| Compound | Symmetry | Method | Volume per atom [Å³/atom] | experiment |
|---|---|---|---|---|
| RbPd5TlTe2 | P4/mmm | r²SCAN | 23 | - |
| perovskite CaRbH3 | - | r²SCAN+rVV10 | 18 | volume = 18.80 Å³/atom (diffraction) |
| orthorhombic HgAg | Pnma | r²SCAN | 20 | - |
| hexagonal TaHgS2 | P-6m2 | r²SCAN | 23 | - |
| tetragonal HgSr2Ba2 | I4/mmm | PBEsol | 46 | - |
| Ni3Be2Si4 | P-3m1 | r²SCAN | 12 | - |
| trigonal BeSrRbF5 | P3m1 | r²SCAN | 14 | - |
| LuCuSn | P63mc | r²SCAN | 20 | - |